Computed values

| compound | symmetry | case | functional | remark | result | experimental value |
|---|---|---|---|---|---|---|
| BaZrO3 | I4/mcm | Mg substituting for Zr, 1 in 8 | DFT (r2SCAN) | - | calculated widest gap in the density of states around EF 3.835 eV; calculated ε(lowest unoccupied) − ε(highest occupied) 0.000 eV | undoped BaZrO3 (cubic perovskite, Pm-3m): band gap = 4.8 eV (powder, UV-visible spectroscopy) |
| Cl2Hg2P | C2/m, #12 | Al dopant on a Hg site (Al_{Hg}) (next to 1 Cl and 1 P), sublattice concentration 1/12 | DFT-PBEsol | - | calculated widest gap in the density of states around EF 1.746 eV; calculated ε(lowest unoccupied) − ε(highest occupied) 0.000 eV | - |
| O13Rb2Ti6 | C2/m, #12 | neutral vacancy on the Ti sublattice (V_{Ti}) (site 1 of 3), 42-site supercell | hybrid DFT (HSE06) | - | calculated widest gap in the density of states around EF 2.967 eV; calculated ε(lowest unoccupied) − ε(highest occupied) 2.967 eV; total magnetic moment per cell 2 μB; largest single-site spin moment (m_max) 0.673 μB | - |
| CuO6PtSr3 | C2/c, #15 | Nb dopant on a Pt site (Nb_{Pt}), sublattice concentration 1/4 | hybrid DFT (HSE06) | not the ground state; doubtful | calculated widest gap in the density of states around EF 1.852 eV | - |
| CaF2 | Pnma, #62 | Ba dopant on a Ca site (Ba_{Ca}), with 25% barium | evGW0@r2SCAN | - | calculated widest gap in the density of states around EF 11.03 eV; calculated ε(lowest unoccupied) − ε(highest occupied) 11.03 eV | undoped CaF2 (Fm-3m): band gap = 12.0 eV (approximate value) |
| Al4As8GaIn3 | Pm, #6 | B dopant on an Al site (B_{Al}) (site 2 of 4), with 6.25% boron | DD-r2SCANH | - | calculated widest gap in the density of states around EF 1.624 eV; calculated ε(lowest unoccupied) − ε(highest occupied) 1.624 eV | - |
| Al3PSb2 | Pm | As substituting for Sb (site 4 of 4), 1 in 16 | TASK | - | calculated widest gap in the density of states around EF 1.552 eV; calculated ε(lowest unoccupied) − ε(highest occupied) 1.552 eV | - |
| AuS2Sb | P-1, #2 | neutral vacancy on the S sublattice (V_{S}) (2-fold site), 32-site supercell | DFT (r2SCAN) | - | calculated widest gap in the density of states around EF 1.024 eV; calculated ε(lowest unoccupied) − ε(highest occupied) 1.024 eV | - |
| CsI4RbTl2 | P2/m, #10 | In dopant on a Tl site (In_{Tl}) (site 1 of 2), sublattice concentration 1/8 | DFT (r2SCAN) | - | calculated widest gap in the density of states around EF 3.121 eV; calculated ε(lowest unoccupied) − ε(highest occupied) 3.121 eV | - |
| LiS2Sb | R-3, #148 | - | optB88-vdW | - | calculated widest gap in the density of states around EF 1.216 eV; calculated ε(lowest unoccupied) − ε(highest occupied) 1.216 eV | - |
| MgCd5SeTe5 | Pm | neutral Cd vacancy (site 3 of 5), 24-atom cell | DFT (LDA) | - | calculated widest gap in the density of states around EF 0.692 eV; calculated ε(lowest unoccupied) − ε(highest occupied) 0.000 eV | - |
| CdHg2STe2 | C2, #5 | neutral vacancy on the Te sublattice (V_{Te}), 24-site supercell | hybrid DFT (HSE06) | - | calculated widest gap in the density of states around EF 2.078 eV; calculated ε(lowest unoccupied) − ε(highest occupied) 2.078 eV | - |
| Ga3Al2As5 | I-4m2 | Ge substituting for Ga (site 2 of 2), 1 in 9 | DFT-PBEsol | - | calculated widest gap in the density of states around EF 0.692 eV; calculated ε(lowest unoccupied) − ε(highest occupied) 0.000 eV | Al0.40Ga0.60As (alloy, F-43m): band gap = 1.92 eV (film, 296 K, band-edge photoluminescence peak energy, composition by AES) |
| Al5As2In3P6 | Pm, #6 | - | hybrid DFT (HSE06) | - | calculated widest gap in the density of states around EF 2.024 eV; calculated ε(lowest unoccupied) − ε(highest occupied) 2.024 eV | - |
| O6P2Pb | P2_1/c, #14 | neutral vacancy on the P sublattice (V_{P}) (site 1 of 4), 72-site supercell | DD-r2SCANH | - | calculated widest gap in the density of states around EF 4.980 eV; calculated ε(lowest unoccupied) − ε(highest occupied) 4.980 eV; total magnetic moment per cell 1 μB; largest single-site spin moment (m_max) 0.440 μB | - |
| chalcopyrite CdSnAs2 | I-42d | Mg substituting for Sn, 1 in 8 | hybrid DFT (HSE06) | - | calculated widest gap in the density of states around EF 0.339 eV; calculated ε(lowest unoccupied) − ε(highest occupied) 0.000 eV | undoped CdSnAs2 (chalcopyrite, I-42d): band gap = 0.26 eV (0 K) |
| CaMnO6Si2 | C2/c, #15 | vanadium dopant on a Si site, sublattice concentration 1/8 | DFT-PBEsol | not the ground state | calculated widest gap in the density of states around EF 0.561 eV; calculated ε(lowest unoccupied) − ε(highest occupied) 0.561 eV | - |
| MgO3Ti | P-1, #2 | neutral vacancy on the Ti sublattice (V_{Ti}), 30-site supercell | DD-RSH-CAM | doubtful | calculated widest gap in the density of states around EF 2.564 eV | undoped MgO3Ti (R-3): band gap = 3.7 eV (298 K) |
| Cl4Cs2I2Te | I4/mmm, #139 | neutral vacancy on the Cl sublattice (V_{Cl}), 36-site supercell | hybrid DFT (HSE06) | - | calculated widest gap in the density of states around EF 1.590 eV; calculated ε(lowest unoccupied) − ε(highest occupied) 1.590 eV; total magnetic moment per cell 1 μB; largest single-site spin moment (m_max) 0.372 μB | - |
| AsCuO4Pb | P-1, #2 | neutral vacancy on the O sublattice (V_{O}) (site 1 of 4), 28-site supercell | r2SCAN+rVV10 | - | calculated widest gap in the density of states around EF 2.063 eV; calculated ε(lowest unoccupied) − ε(highest occupied) 2.063 eV | - |
| Pb5Se3Te2 | Immm, #71 | neutral vacancy on the Pb sublattice (V_{Pb}) (site 1 of 3), 30-site supercell | hybrid DFT (HSE06) | - | calculated widest gap in the density of states around EF 0.957 eV; calculated ε(lowest unoccupied) − ε(highest occupied) 0.000 eV | - |
| H6IrNaPb | F-43m, #216 | Bi dopant on a Pb site (Bi_{Pb}), sublattice concentration 1/4 | r2SCAN+rVV10 | - | calculated widest gap in the density of states around EF 2.138 eV; calculated ε(lowest unoccupied) − ε(highest occupied) 0.000 eV | - |
| β-HfMo2O8 | C2/c, #15 | - | HISS | - | calculated widest gap in the density of states around EF 5.158 eV; calculated ε(lowest unoccupied) − ε(highest occupied) 5.158 eV | - |
| CdIn2O6Sn | R3, #146 | - | TASK | - | calculated widest gap in the density of states around EF 2.502 eV; calculated ε(lowest unoccupied) − ε(highest occupied) 2.502 eV | - |